DFT results

| Formula | Space group | System | Method | Remark | Result | lab value |
|---|---|---|---|---|---|---|
| MgF2 | Pbcn | - | r2SCAN | - | density 3.22 g/cm³; energy above competing phases 7 meV/atom; cohesive energy 4.98 eV/atom | MgF2 (P42/mnm): cohesive energy = 1471 kJ/mol (atomization energy of the solid, per formula unit); MgF2 (sellaite, P42/mnm): density = 3.18 g/cm³ |
| W2Mo3Si3 (tungsten molybdenum silicide) | Ibam, No. 72 | (100) slab | r2SCAN | - | surface energy 2.64 J/m2 | - |
| CsFI2 | P4/mmm, No. 123 | - | HSE06 | - | calculated least direct gap 2.26 eV | - |
| orthorhombic molybdenum hexafluoride | - | (001) slab | r2SCAN+rVV10 | - | surface energy 0.14 J/m2 | - |
| Mg2VO3 (magnesium vanadium oxide) | P-3m1, No. 164 | - | Boltzmann equation in the hybrid HSE06 | without scattering by spins | ratio of the best direction's lattice thermal conductivity to the worst's at 300 K by the Boltzmann equation in HSE06 1.35; lattice thermal conductivity in its worst direction at 300 K by the Boltzmann equation in HSE06 23.77 W/(m K); mean lattice thermal conductivity at 300 K by the Boltzmann equation in HSE06 29.33 W/(m K); mean lattice thermal conductivity in HSE06 at 300 K in grains of 50 nm 16.2 W/(m K) | - |
| LaMg2Bi2 | P-3m1 | - | optB86b-vdW | - | net magnetic moment 0.00 μB/atom | - |
| Ta7W | R-3m | - | r2SCAN+rVV10 | - | width of the hyperbolic range of photon energy 0.00 eV; chroma C* 4; lightness L* 71; redness a* 4; yellowness b* -2; least plasma energy over polarisations 7.75 eV | - |
| chalcopyrite silver gallium sulfide | - | - | r2SCAN+rVV10 | - | lattice thermal conductivity in its best direction at 300 K by the Boltzmann equation in r2SCAN 0.99 W/(m K) | - |
| MnP-type zirconium monotelluride | - | (011) slab | r2SCAN | - | surface energy 0.86 J/m2 | - |
| MnWO4 | P2/c | - | HSE06, on the structure from r2SCAN+U | - | electronic permittivity in HSE06 4.71 | electronic permittivity = 5.59 (monoclinic wolframite-type, single crystal, along a, 10 K, polarized infrared reflectivity) |
| GeNTi3 | Cmcm, No. 63 | - | r2SCAN | - | volume 13.4 Å³/atom | - |
| Hf3AsN | Cmcm | - | the Boltzmann equation for a metal (on r2SCAN's electron-phonon coupling, with PBEsol's spin-orbit correction) | - | mean free path of electrons at 300 K in r2SCAN, with any correction for spin-orbit coupling 8.3 nm; phonon-limited resistivity at 300 K in r2SCAN, with any correction for spin-orbit coupling 37.26 μΩ cm; resistivity at 300 K of a square wire 8 nm wide in r2SCAN, with any correction for spin-orbit coupling 48.9 μΩ cm; Drude lifetime of the electrons at 300 K 14.5 fs; ratio of the highest to the lowest resistivity by direction in r2SCAN, with any correction for spin-orbit coupling 2.82; phonon-limited resistivity at 300 K along the best direction in r2SCAN, with any correction for spin-orbit coupling 27.42 μΩ cm | - |
| B19 MoRh | - | - | r2SCAN | - | shear modulus 138 GPa; Young's modulus 357 GPa | - |
| Pd5ZnP (palladium zinc phosphide) | P4/mmm, No. 123 | - | r2SCAN | - | root-mean-square Fermi velocity 6.65 10⁵ m/s; plasma frequency along a 4.43 eV; plasma frequency along b 4.43 eV; plasma frequency along c 5.20 eV | - |
| Cr2Ta2O11 (chromium tantalum oxide) | R-3m, No. 166 | gap: G0W0, wavelength: 193, thickness: 500 | r2SCAN with independent particles and G0W0's gap | - | spread of the onset of absorption between polarisations 0.00 eV; absorption coefficient at 193 nm 96.55 per μm; limiting solar efficiency of a film 500 nm thick 0.4 %; electronic permittivity by independent particles 4.51; Abbe number 17.2 | - |
| Lu2UO6 | Immm | - | HSE06 | - | calculated least direct gap 3.11 eV; density 10.53 g/cm³; energy above competing phases -9 meV/atom | - |